Calculated properties

SiGe in No. 156
functional: MACE-MPA-0 (machine-learned potential)
V/N: 22 Å³/atom

Sc₃B₅N₈ in No. 5
functional: PET-OMat-S (machine-learned potential)
V/N: 10 Å³/atom

SnGe2Se3 in P3m1
functional: DFT-LDA
V/N: 23 Å³/atom

W₂MoSi₆ (tungsten molybdenum silicide) in No. 21
functional: r2SCAN meta-GGA
V/N: 13 Å³/atom

Ga₇Te₁₀ (gallium telluride) in No. 155, at p = 2 GPa
functional: PET-MAD-S 1.6 (machine-learned potential)
V/N: 30 Å³/atom
measured: Ga7Te10 (R32) at ambient pressure: volume 31.10 Å³/atom (diffraction)

HgBa₂Ca₂Zn₃O₈ in No. 123
functional: r2SCAN meta-GGA
V/N: 15 Å³/atom

Sc₃AlN₄ (scandium aluminum nitride) in No. 215
functional: PET-MAD-S 1.6 (machine-learned potential)
V/N: 13 Å³/atom

InGaPAs in Pc, P1 order with 50% unlike pairs
functional: MACE-MPA-0 (machine-learned potential)
V/N: 25 Å³/atom

Cd₂SnSe₂Te in No. 139
functional: DFT (PBE)
V/N: 27 Å³/atom

1T-tin(IV) selenide in No. 164
functional: PBE+D3
V/N: 27 Å³/atom
measured: volume 25.64 Å³/atom (diffraction)

LaHf₃Bi₅ intermetallic in No. 189
functional: DFT (PBE)
V/N: 41 Å³/atom

MgZnO₂ (magnesium zinc oxide) in No. 115, (100)-plane biaxial strain: -1.2%
functional: DFT (PBE)
V/N: 12 Å³/atom

elemental silver (Ag) in No. 229
functional: DFT (PBEsol)
V/N: 17 Å³/atom
measured: Ag (Fm-3m): volume 17.06 Å³/atom (diffraction)

potassium niobium oxide (KNbO₃) in No. 99, +2% uniaxial deformation along [100]
functional: PET-OMat-S (machine-learned potential)
V/N: 14 Å³/atom
measured: unstrained KNbO3 (P4mm): volume 12.98 Å³/atom (diffraction)

rhombohedral double perovskite Ba₂BiTaO₆
functional: vdW-DF-C09
V/N: 16 Å³/atom

alpha-BiBO, (100)-plane biaxial strain: +0.75%
functional: PET-MAD-S 1.6 (machine-learned potential)
remark: doubtful: it relaxed to a cell whose proportions differ from the given one's by over 8%
V/N: 11 Å³/atom
measured: unstrained BiB3O6 (C2): volume 11.13 Å³/atom (diffraction)

Bi₂FeNiO₆ (bismuth iron nickel oxide) in No. 146
functional: PBE+U
V/N: 13 Å³/atom

WTaIrPt in Pmm2
functional: r2SCAN meta-GGA
V/N: 16 Å³/atom

TiNiSi in F-43m
functional: DFT-LDA
V/N: 14 Å³/atom
measured: TiNiSi (Pnma): volume 13.19 Å³/atom (diffraction)

CdZnSe₂ (cadmium zinc selenide) in No. 115
functional: SevenNet-l3i5+D3(BJ) (machine-learned potential)
V/N: 26 Å³/atom

W₃VS₇Se in No. 156, (0001)-plane biaxial strain: +2%
functional: PBE+D3(BJ)
V/N: 18 Å³/atom

LiPtF6 in R-3
functional: AM05
V/N: 12 Å³/atom

Sn₄C₃Ge in No. 156, (11-20)-plane biaxial strain: +0.75%
functional: DFT (PBEsol)
V/N: 19 Å³/atom

Ge₈SiC in No. 44
functional: PET-OMat-S (machine-learned potential)
V/N: 21 Å³/atom

Mn2V2CP2 in P-62m
functional: DFT (PBE)
V/N: 11 Å³/atom

Mg2CdZn2O5 in R3m, -1% uniaxial strain along [11-20]
functional: DFT (PBE)
V/N: 13 Å³/atom

VMoN₂ (vanadium molybdenum nitride) in No. 164, (0001)-plane biaxial strain: -3%
functional: DFT (PBEsol)
V/N: 9 Å³/atom

Cs₃CoBr₅ (cesium cobalt bromide) in No. 140, opposite spins on successive (101) layers
functional: DFT (PBE)
V/N: 42 Å³/atom
measured: Cs3CoBr5 (I4/mcm): volume 37.39 Å³/atom (diffraction)

diplatinum silicide (Pt₂Si) in No. 194, at p = 12 GPa
functional: PET-OMat-S (machine-learned potential)
V/N: 14 Å³/atom
measured: Pt2Si (I4/mmm) at ambient pressure: volume 15.49 Å³/atom (diffraction)

Ga₄AlP₄As in No. 44
functional: DFT (PBEsol)
V/N: 21 Å³/atom

Mg2HgO3 in Immm
functional: DFT (PBE)
V/N: 12 Å³/atom

Ge₉Si in No. 119, (001)-plane biaxial strain: -1.2%
functional: r2SCAN meta-GGA
V/N: 22 Å³/atom